Simulation summary

Q: What does LDA give for a film, in (11-20) orientation, of Sc2InS (around 9 Å in thickness, indices relative to the ordered structure's axes, outermost S exchanged for Te)?
A: The work function Φ is 3.38 eV.

Task: estimate the MN12-SX result for orthorhombic AgGaPtO4 [Imma].
Answer: calculated maximum bandgap in the neighbourhood of the Fermi energy 2.242 eV and calculated energy separation between the highest filled and lowest empty states 2.242 eV

Task: estimate the HSE06 result for ZrW4Mo5 [P4/mmm].
Answer: mean density of states in a window of roughly ±0.2 eV centred on E_F 0.384 states/eV per atom

Q: What does HSE06 give for a (110) film of CaYIr (about 7 Å thick) (remark: doubtful)?
A: The VBM depth below vacuum is 3.13 eV.

Task: estimate the HSE06 result for monoclinic ordered Cd0.8Hg0.2Te [Cm].
Answer: calculated maximum bandgap in the neighbourhood of the Fermi energy 1.151 eV and calculated energy separation between the highest filled and lowest empty states 1.151 eV
Experiment gives Cd0.8Hg0.2Te (alloy, F-43m) a band gap of 1.05 eV (300 K, optical transmission).

Q: What does LDA give for Fe substituting for Ni in Ti3Ni2Si4 [C2/m] (1 in 8) (remark: doubtful: it includes the strain energy of another functional's geometry)?
A: The substitution energy E_sub is 0.40 eV.

Q: What does SCAN+rVV10 give for NiAu4Cu2 [I4/mmm] (remark: doubtful: it includes the strain energy of another functional's geometry)?
A: The ΔH_f is -0.01 eV per atom.

Q: What does PBEsol give for the (100) surface plane of tetragonal LaCuIn3 [I4mm] (6.8 Å thick layer)?
A: The work function Φ is 3.90 eV.

Task: estimate the EAM (force field) result for monoclinic CuAl11 [C2/m].
Answer: atomic volume 16.4 A^3/atom

Q: What does HSE06 give for a neutral vacancy on the Pd sublattice in hexagonal YPtPdIn [P6_3mc] (32-atom simulation cell)?
A: The mean density of states in a window of roughly ±0.4 eV centred on E_F is 0.483 states/eV per atom.

Q: What does GAM give for tetragonal La2RhNi3Si4 [P-4m2]?
A: The mean density of states in a window of roughly ±0.4 eV centred on E_F is 0.627 states/eV per atom.

Q: What does vdW-DF2 give for the (10-11) surface of Ti2Ni2Zn3 [R-3m] (10.7 Å film) (remark: doubtful: it includes the strain energy of another functional's geometry)?
A: The surface energy is 1.48 J/m^2.

Q: What does r2SCAN give for Pb on the Ge site in L12 Fe3Ge (1 of 8 replaced)?
A: The lattice constant a is 3.697 Å, the average distance from the dopant site to its 12 nearest neighbors is 2.688 Å and the change in cell volume per atom is 2.552 %.

Q: What does SevenNet-l3i5+D3(BJ) (machine-learned potential) give for orthorhombic ordered Hf0.5Zr0.5Se5 [Amm2]?
A: The bulk modulus B is 27 GPa.

Q: What does WC give for a neutral Ba vacancy (14-fold site) in Ba4SrGaAl5 [P-6m2] (33-atom cell, from the pure elements) (remark: doubtful: it includes the strain energy of another functional's geometry)?
A: The ΔE_f is 1.91 eV.

Task: estimate the LDA result for a neutral vacancy on the Si sublattice (site 4 of 4) in triclinic Sn2Si4C3Ge3 [P1] (24-atom simulation cell).
Answer: mean density of states in a window of roughly ±0.4 eV centred on E_F 0.175 states/eV per atom

Q: What does rVV10 give for Sc on the Ta site (4-fold site) in triclinic Ta2W2S7Te [P1] (1 of 4 replaced) (remark: doubtful: it relaxed to a cell whose proportions differ from the given one's by over 8%)?
A: The substitution energy E_sub is -0.37 eV.

Q: What does r2SCAN give for the (010) surface plane of orthorhombic Sr2SiO4 (distrontium silicate) [Fddd] (7.6 Å thick layer)?
A: The VBM depth below vacuum is 5.11 eV.

Task: estimate the HSE06 result for a sheet of HgPH3 [P21/m] (1 layer).
Answer: EA 2.73 eV

Q: What does HSE06 give for a neutral vacancy on the Sc sublattice in cubic Sc6Sn2O [Fm-3m] (36-atom cell, μ_i = μ_i(pure element)) (remark: doubtful: it includes the strain energy of another functional's geometry)?
A: The ΔE_f is 0.50 eV.

Q: What does r2SCAN+D3(BJ) give for monoclinic ordered Ge0.9Si0.1 [Cm]?
A: The calculated maximum bandgap in the neighbourhood of the Fermi energy is 0.560 eV and the calculated energy separation between the highest filled and lowest empty states is 0.560 eV.

Task: estimate the r2SCAN result for a neutral Mn-on-Sr antisite defect (site 3 of 3) in trigonal Sr3Mn2FeO9 [P3m1] (45-atom simulation cell).
Answer: mean density of states in a window of roughly ±0.4 eV centred on E_F 0.149 states/eV per atom, DOS spin polarization near E_F 65.54 %, net spin magnetisation per cell 17 Bohr magnetons and largest on-site spin moment 3.640 Bohr magnetons

Q: What does r2SCAN+rVV10 give for the (100) surface plane of tetragonal VFePtPd [I-4m2] (7.5 Å thick layer) (remark: doubtful)?
A: The net magnetization is 0.90 Bohr magnetons per atom.

Q: What does MVS give for the (10-10) surface plane of trigonal InGa3Al2N6 [P31m] (14.5 Å thick layer)?
A: The EA is 3.58 eV.

Task: estimate the r2SCAN+D4 result for AgIBr2 [C2/m].
Answer: atomic volume 30.9 A^3/atom

Task: estimate the PBEsol result for monoclinic Be2Zn2TeS3 [Cm].
Answer: atomic volume 18.7 A^3/atom

Task: estimate the PET-MAD-S 1.6 (machine-learned potential) result for tetragonal Sn5CGe4 [I-4].
Answer: C44 40.10 GPa, highest Γ-point phonon frequency of the simulation cell 523.6 cm-1, polycrystalline Poisson's ratio ν (Hill average) 0.280, calculated Vickers hardness (empirical relation) 4.819 GPa, aggregate compressional wave velocity V_P 4.249 km s⁻¹ and isotropic aggregate V_S 2.349 km s⁻¹

Task: estimate the HSE06 result for monoclinic LaAu6 [C2/c].
Answer: calculated E_g 0.00 eV

Task: estimate the HSE06 result for a neutral vacancy on the Ti sublattice (site 1 of 3) in monoclinic MgTi5Ni6 [C2/m] (24-atom simulation cell).
Answer: mean density of states in a window of roughly ±0.4 eV centred on E_F 0.555 states/eV per atom

Task: estimate the HISS result for the (100) surface plane of tetragonal Ir5Rh4 [I4/mmm] (8.1 Å thick layer).
Answer: work function Φ 4.37 eV

Q: What does HSE12s give for the (100) surface of TaMo [P4/nmm] (6.4 Å film) (remark: doubtful)?
A: The mean density of states in a window of roughly ±0.2 eV centred on E_F is 0.731 states/eV per atom.

Task: estimate the EAM (force field) result for the (010) surface plane of monoclinic Ag2Al [P2_1/m] (8.9 Å thick layer).
Answer: surface energy 1.11 J/m^2